Tersoff (force field) gives alpha-quartz SiO2 (space group P3121) (-0.5% biaxial strain in the (0001) plane) an E_strained − E_unstrained of 0.231 meV per atom and a mean biaxial stress (tension positive) of -0.548 GPa.
PET-OMAD-S (machine-learned potential) gives AuPt (space group P4/mmm, #123) a polycrystalline shear modulus in the Voigt-Reuss-Hill approximation of 33.65 GPa, a Hill-averaged Young's modulus of 96.02 GPa, a Γ-point frequency of the computational cell's topmost phonon branch of 176.3 1/cm, a mixing energy relative to Pt and Au in the Fm3̄m structure of 73.03 meV per atom, a ν_VRH of 0.427 and a polycrystalline P-wave velocity of 3.581 km/s.
r2SCAN meta-GGA predicts that AlCuPt (space group P3m1, #156) (remark: without LO-TO splitting) has a highest Γ-point phonon frequency of 351 1/cm.
DFT (PBEsol) gives cesium auride (space group Pm3̄m, #221) (remark: without LO-TO splitting) a highest Γ-point phonon frequency of 60 1/cm.
DFT (PBEsol) gives InPdAu₂ (space group P3m1, #156) a density of 14.60 g/cm³, an average nearest-neighbor distance of 2.768 Å, a length of lattice vector a of 3.030 Å, a unit cell dimension c of 8.799 Å and an average distance from the Pd site to its 12 nearest neighbors of 2.891 Å.
HSE06@PBE predicts that antiperovskite K₃IO has a calculated band gap of 2.64 eV.
DFT (PBE) gives NbRuN (space group P4/nmm, #129) a volume per atom of 12.9 Å³ per atom.
PET-OMAD-S (machine-learned potential) gives ordered Sn₀.₃₇₅Ge₀.₆₂₅ (space group P4̄3m, #215) a polycrystalline shear modulus in the Voigt-Reuss-Hill approximation of 25.32 GPa, a Hill-averaged Young's modulus of 65.34 GPa, a Γ-point frequency of the computational cell's topmost phonon branch of 242.3 1/cm, a mixing energy relative to Ge and Sn in the Fd3̄m structure of 39.65 meV per atom, a ν_VRH of 0.291 and an empirically estimated Vickers hardness of 3.823 GPa.
Measurements on unstrained MgB2 (P6/mmm) find a volume of 9.68 Å³/atom (diffraction). DFT (PBEsol) predicts that hexagonal magnesium diboride (+1.6% uniaxial deformation along [0001]) has a volume per atom of 9.6 Å³ per atom.
In the lab, unstrained YB2 (P6/mmm) shows a resistivity of 39 μΩ cm (single crystal, in the basal plane, 293 K) and a resistivity of 39 μΩ cm (298 K). r2SCAN meta-GGA gives AlB2-type yttrium diboride ((0001) biaxial strain, ε∥ = -3.6%, ε⊥ = 0) a 300 K lattice-scattering resistivity in the basal plane of 11.22 micro-ohm cm, a phonon-limited electrical resistivity ρc at 300 K of 14.40 micro-ohm cm, a total EPC strength λ of 0.421 and an electronic mean free path at T = 300 K of 10.73 nm.
In experiments on unstrained Be (α, hcp, P63/mmc), the resistivity is 3.13 μΩ cm (in the basal plane, 298 K). r2SCAN meta-GGA gives beryllium (space group P6₃/mmc, #194) (-2.4% uniaxial deformation along [0001]) (remark: doubtful) a 300 K lattice-scattering resistivity in the basal plane of 2.768 micro-ohm cm.
Experimentally, CaF2 (fluorite, Fm-3m) at ambient pressure has a smallest direct gap of 11.7 eV (single crystal, Γ15-Γ1 interband transition, above exciton peak, reflection spectra). PBE+D3(BJ) gives calcium fluoride (space group Fm3̄m, #225) (P = 2 GPa) a calculated minimum direct energy gap of 7.858 eV.
Experiment gives LaH2 (Fm-3m) a volume of 15.00 Å³/atom (diffraction). rSCAN predicts that fluorite-type lanthanum dihydride (space group Fm3̄m, #225) has a volume per atom of 15.1 Å³ per atom.
Experimentally, SrSi (Cmcm) has a volume of 27.64 Å³/atom (diffraction). MACE-MPA-0 (machine-learned potential) gives strontium monosilicide (space group Cmcm, #63) a volume per atom of 27.4 Å³ per atom.
revPBE+D3(BJ) gives ZnSiN2 (space group R3m) a frequency of the lowest Γ-point optical mode (negative values denote imaginary frequencies) of 158.1 1/cm.
DFT (PBEsol) predicts that titanium monosulfide (space group P6̄m2, #187) (remark: without LO-TO splitting) has a highest Γ-point phonon frequency of 388 1/cm.
r2SCAN meta-GGA predicts that NbHfC₂ (space group P3̄m1, #164) (at the lattice parameters of TaNbC₂) has a bulk resistivity at room temperature of 48.7 micro-ohm cm.
r2SCAN meta-GGA predicts that Nb₂TiN₃ (space group P6̄m2, #187) (remark: without LO-TO splitting) has a highest Γ-point phonon frequency of 621 1/cm.
DFT-LDA gives anatase titanium dioxide (P = 3 GPa) a frequency of the lowest Γ-point optical mode (negative values denote imaginary frequencies) of 157.0 1/cm.
DFT-LDA predicts that hexagonal sodium antimonide has an electron effective mass m* of 0.07 m_0.
Experiment gives Ti (P63/mmc) a volume of 17.66 Å³/atom (diffraction). GFN1-xTB (tight binding) predicts that face-centered cubic titanium has a volume per atom of 18.3 Å³ per atom.
When unstrained Sn (Fd-3m) is measured, the volume is 34.19 Å³/atom (diffraction). PET-OMAD-S (machine-learned potential) predicts that alpha-tin (-0.8% uniaxial deformation along [110]) has a volume per atom of 34.7 Å³ per atom.
r2SCAN meta-GGA predicts that 1T-LiTiS2 (space group P-3m1) has an electronic density of states near the Fermi level (within about 0.2 eV) of 0.536 states/eV per atom, an average band velocity magnitude at EF of 3.577 10⁵ m/s, an isotropically averaged Drude plasma energy of 3.724 eV, a Drude plasma frequency for light polarized in the basal plane of 4.424 eV, a c-axis unscreened plasma energy of 1.572 eV and a direction-averaged ρλ of 14.71 10⁻¹⁶ Ω m².
PET-OMat-S (machine-learned potential) predicts that antiperovskite Ca₃GeN has a formation energy per atom of -0.76 eV per atom.